Computed values

compound, space group, system, theory, remark, result, experiment
CuWS3Se, "P3m1, #156", P = 3 GPa, GGA-PBE, -, D(E) averaged from about 0.2 eV below to about 0.2 eV above E_F 0.615 states/eV per atom, -
ReFe2Si, Fm-3m, on the lattice of MnFe2Si, GGA-PBE, -, D(E) averaged from about 0.2 eV below to about 0.2 eV above E_F 0.664 states/eV per atom; avg. Fermi velocity v_F 3.184 10⁵ m/s; spin polarisation of the electronic states near the Fermi level 64.69 %; max. atomic spin moment m_s 1.163 μ_B, -
Ni2In3, "P-3m1, #164", "biaxial ε_∥ = +0.5%, (11-20) plane", GGA-PBEsol, -, D(E) averaged from about 0.2 eV below to about 0.2 eV above E_F 0.330 states/eV per atom; average in-plane stress (σ_xx + σ_yy)/2 (tensile > 0) 0.951 GPa, -
simple cubic elemental silicon, -, -, GGA-PBEsol, -, D(E) averaged from about 0.2 eV below to about 0.2 eV above E_F 0.423 states/eV per atom; avg. Fermi velocity v_F 13.20 10⁵ m/s, -
PtSSe, C2/m, -2.4% biaxial strain in the (001) plane, PBE+D3(BJ), doubtful, D(E) averaged from about 0.2 eV below to about 0.2 eV above E_F 0.165 states/eV per atom, -
NbNi3, Pmmn, -, GGA-PBEsol, -, D(E) averaged from about 0.2 eV below to about 0.2 eV above E_F 0.642 states/eV per atom, -
Mn2Fe2CoNi3, "P4mm, #99", P = 5 GPa, GGA-PBE, -, D(E) averaged from about 0.2 eV below to about 0.2 eV above E_F 1.987 states/eV per atom; max. atomic spin moment m_s 0.897 μ_B, -
ZrTiGe2, Amm2, +1.5% uniaxial strain along [100], GGA-PBE, -, D(E) averaged from about 0.2 eV below to about 0.2 eV above E_F 0.489 states/eV per atom; elastic strain energy 1.235 meV/atom; σ_uniaxial (tensile > 0) 1.508 GPa, -
γ-TiCu, P4/nmm, -1.6% uniaxial strain along [100], AM05, -, D(E) averaged from about 0.2 eV below to about 0.2 eV above E_F 0.625 states/eV per atom; avg. Fermi velocity v_F 3.820 10⁵ m/s, -
MnMoPAs, "P3m1, #156", -, r2SCAN+rVV10, not the ground state, D(E) averaged from about 0.2 eV below to about 0.2 eV above E_F 0.459 states/eV per atom; avg. Fermi velocity v_F 3.533 10⁵ m/s; spin polarisation of the electronic states near the Fermi level -20.41 %; max. atomic spin moment m_s 2.552 μ_B, -
TiSnS2Se2, -, "nanosheet, in-plane ε_xx = ε_yy = -0.5%", GGA-PBE, -, D(E) averaged from about 0.2 eV below to about 0.2 eV above E_F 0.151 states/eV per atom, -
HfTaS2Te2, -, nanosheet, PBEsol+SOC, -, D(E) averaged from about 0.2 eV below to about 0.2 eV above E_F 0.531 states/eV per atom, -
Mo4RuCo, "R-3m, #166", P = 6 GPa, r²SCAN, -, D(E) averaged from about 0.2 eV below to about 0.2 eV above E_F 1.176 states/eV per atom, -
ordered Ge0.5Si1.5C3, "Cm, #8", "biaxial ε_∥ = -1%, (001) plane", PBEsol+D3, -, D(E) averaged from about 0.2 eV below to about 0.2 eV above E_F 0.168 states/eV per atom, -
Na6CS, Pmmm, at 3 GPa, DFT-LDA, -, D(E) averaged from about 0.2 eV below to about 0.2 eV above E_F 0.295 states/eV per atom, -
TiVPbS6, -, nanosheet, revPBE, -, D(E) averaged from about 0.2 eV below to about 0.2 eV above E_F 0.252 states/eV per atom, -
TiCo, Pm-3m, -3% biaxial strain in the (001) plane, DFT-LDA, not the ground state, D(E) averaged from about 0.2 eV below to about 0.2 eV above E_F 1.281 states/eV per atom; avg. Fermi velocity v_F 3.071 10⁵ m/s; max. atomic spin moment m_s 0.000 μ_B; average in-plane stress (σ_xx + σ_yy)/2 (tensile > 0) -3.373 GPa, -
FeCoPtNi, Pmmm, +1.5% uniaxial strain along [010], GGA-PBEsol, -, D(E) averaged from about 0.2 eV below to about 0.2 eV above E_F 0.729 states/eV per atom; avg. Fermi velocity v_F 3.694 10⁵ m/s; spin polarisation of the electronic states near the Fermi level -42.67 %; max. atomic spin moment m_s 2.841 μ_B; elastic strain energy 1.404 meV/atom; σ_uniaxial (tensile > 0) 2.715 GPa, -
TaV2 Laves phase, "Fd-3m, #227", -1% [001] uniaxial strain, r2SCAN+D3(BJ)+SOC, -, D(E) averaged from about 0.2 eV below to about 0.2 eV above E_F 1.272 states/eV per atom; elastic strain energy 0.649 meV/atom; σ_uniaxial (tensile > 0) -1.527 GPa, -
Mn2SbPSe6, "R3, #146", "biaxial ε_∥ = +2.4%, (0001) plane", rVV10, -, D(E) averaged from about 0.2 eV below to about 0.2 eV above E_F 0.357 states/eV per atom; spin polarisation of the electronic states near the Fermi level 94.85 %; max. atomic spin moment m_s 3.840 μ_B; elastic strain energy 7.533 meV/atom; average in-plane stress (σ_xx + σ_yy)/2 (tensile > 0) 2.031 GPa, -
tetragonal monostrontium ruthenate, "I4/mcm, #140", "uniaxially strained by +1.5% along [100], zero transverse strain", GGA-PBEsol, -, D(E) averaged from about 0.2 eV below to about 0.2 eV above E_F 0.539 states/eV per atom; spin polarisation of the electronic states near the Fermi level -21.30 %; max. atomic spin moment m_s 0.876 μ_B; elastic strain energy 2.077 meV/atom; σ_uniaxial (tensile > 0) 3.968 GPa, "unstrained SrRuO3 (Pnma): ordered moment = 1.4 μB (for Ru, neutron powder diffraction)"
HfPdTe4, "P-3m1, #164", -, r2SCAN+rVV10, -, D(E) averaged from about 0.2 eV below to about 0.2 eV above E_F 0.266 states/eV per atom, -
SnIn2Se4, -, sheet, rev-vdW-DF2, -, D(E) averaged from about 0.2 eV below to about 0.2 eV above E_F 0.272 states/eV per atom, -
CaLaNi2O6, Fm-3m, -, GGA-PBEsol, doubtful, D(E) averaged from about 0.2 eV below to about 0.2 eV above E_F 0.749 states/eV per atom; spin polarisation of the electronic states near the Fermi level -48.31 %; max. atomic spin moment m_s 0.313 μ_B, -
Au4C2Ge, "R3m, #160", -, GGA-PBE, -, D(E) averaged from about 0.2 eV below to about 0.2 eV above E_F 0.445 states/eV per atom, -
Zr2TiPtSi4, "Pm, #6", -, GGA-PBE, -, D(E) averaged from about 0.2 eV below to about 0.2 eV above E_F 0.507 states/eV per atom, -
Ga3Zn, Pm-3m, -, AM05, -, D(E) averaged from about 0.2 eV below to about 0.2 eV above E_F 0.327 states/eV per atom; avg. Fermi velocity v_F 15.52 10⁵ m/s, -
HfTaNb2N4, "Pmm2, #25", "biaxial ε_∥ = -1%, (001) plane", DFT-LDA, -, D(E) averaged from about 0.2 eV below to about 0.2 eV above E_F 0.320 states/eV per atom; average in-plane stress (σ_xx + σ_yy)/2 (tensile > 0) -7.106 GPa, -
WRh3, P63/mmc, "+2% biaxial strain in the (0001) plane, other dimensions held", GGA-PBE, -, D(E) averaged from about 0.2 eV below to about 0.2 eV above E_F 0.794 states/eV per atom; average in-plane stress (σ_xx + σ_yy)/2 (tensile > 0) 11.41 GPa, -
NbW3CN3, "Cm, #8", -, MS2, -, D(E) averaged from about 0.2 eV below to about 0.2 eV above E_F 0.495 states/eV per atom, -
Pd3HgCd3Sn, "Pm, #6", "+2% (100) biaxial strain, out-of-plane dimension fixed", GGA-PBE, -, D(E) averaged from about 0.2 eV below to about 0.2 eV above E_F 0.342 states/eV per atom; average in-plane stress (σ_xx + σ_yy)/2 (tensile > 0) 3.483 GPa, -
MnIrB2P2, P1, at 6 GPa, GGA-PBEsol, "doubtful: the cells may differ in a second way, such as a distortion that only some of them made, so their differences needn't come from the stated change", D(E) averaged from about 0.2 eV below to about 0.2 eV above E_F 0.163 states/eV per atom, -